Simulation summary

When hcp Hf [P63/mmc] (+0.5% biaxial strain in the (10-10) plane) is calculated with optB88-vdW, the density of states within about 0.2 eV of the Fermi level is 0.830 states/eV per atom, the mean Fermi velocity is 3.856 10⁵ m/s, the energy relative to the unstrained cell is 0.753 meV/atom and the mean in-plane stress, positive in tension is 1.113 GPa.
When MgSn₅ [P-6m2, #187] is calculated with r2SCAN meta-GGA, the resistivity times mean free path, ρλ (along c) is 11.40 10⁻¹⁶ Ω m².
We ran PET-MAD-S 1.6 (machine-learned potential) on Sr2CaIn3Bi6 [C2/m] and found that its volume is 30.8 Å³/atom.
We ran MACE-MPA-0 (machine-learned potential) on Ga₄AlN₄As [I-4m2, #119] (remark: doubtful: it relaxed to a cell whose proportions differ from the given one's by over 8%; without LO-TO splitting) and found that its highest zone-center phonon frequency is 638 cm-1.
When GaAlNP [P3m1, #156] (+1.5% axial strain in the [0001] direction) is calculated with SCAN+rVV10, the volume is 15.5 Å³/atom.
When CaMg₂AsSb [P3m1, #156] is calculated with DFT (PBEsol), the volume is 25.3 Å³/atom.
When Sc₆InN₇ [R-3, #148] is calculated with DFT (PBEsol), the formation energy is -1.73 eV/atom.
We ran r2SCAN meta-GGA on SrNbSbO₆ [Cm, #8] and found that its static dielectric constant is 12.1.
When CrPdFe₄ [F-43m, #216] is calculated with r2SCAN meta-GGA, the density is 7.906 g/cm³, the mean distance to the nearest neighbour is 2.549 Å, the lattice constant a is 6.845 Å and the mean distance from Fe to its 6 nearest neighbours is 2.420 Å.
We ran vdW-DF-C09 on Al5P2Sb3 [C2] and found that its volume is 25.9 Å³/atom.
When Fr₃Cs₃H₂Cl₄ [C2/m, #12] is calculated with DFT (PBEsol), the theoretical band gap is 2.81 eV.
We ran r2SCAN meta-GGA on LuZr₂N₃ [P-3m1, #164] and found that its formation energy is -2.01 eV/atom.
We ran HSE06 hybrid DFT on NaAgZnSnS₄ [I-4, #82] and found that its theoretical smallest direct gap is 2.003 eV.
We ran HSE12 on ordered Zr₂In₀.₅Al₀.₅ [P-6m2, #187] (remark: without LO-TO splitting) and found that its highest zone-center phonon frequency is 283 cm-1.
When CsH₂As [C2, #5] is calculated with HSE06 hybrid DFT, the theoretical smallest direct gap is 2.671 eV.
When Y₃Ni₂Au [P4/mmm, #123] is calculated with SCAN, the density of states within about 0.2 eV of the Fermi level is 0.696 states/eV per atom.
When BaAgP [P-6m2, #187] (-1.5% axial strain in the [0001] direction) is calculated with r2SCAN meta-GGA, the volume is 25.9 Å³/atom. Measurements on unstrained BaAgP (P63/mmc) find a volume of 25.76 Å³/atom (diffraction).
When Ga2B2AsBi3 [C2] is calculated with r2SCAN meta-GGA, the density of states within about 0.2 eV of the Fermi level is 0.014 states/eV per atom.
When In₃AlSb₂As₂ [C2, #5] (P = 1.5 GPa) is calculated with HSE06 hybrid DFT, the volume is 29.3 Å³/atom.
When V₄Nb [R-3m, #166] (P = 12 GPa) is calculated with HSE06 hybrid DFT (remark: without LO-TO splitting), the highest zone-center phonon frequency is 258 cm-1.
When Pd₅InGe [P4/mmm, #123] is calculated with DFT-LDA, the density of states within about 0.2 eV of the Fermi level is 0.330 states/eV per atom.
We ran DFT (PBEsol) on beryllium monoxide (BeO) [P4₂/mnm, #136] and found that its theoretical smallest direct gap is 7.125 eV. In experiments on BeO (P63mc), the band gap is 10.6 eV.
When magnesium fluorozirconate (MgZrF₆) [C2/m, #12] is calculated with WC, the formation energy is -3.70 eV/atom.
When CdSe [R3m] is calculated with r2SCAN meta-GGA, the lowest optical phonon at the zone centre (negative if imaginary) is 24.44 cm⁻¹.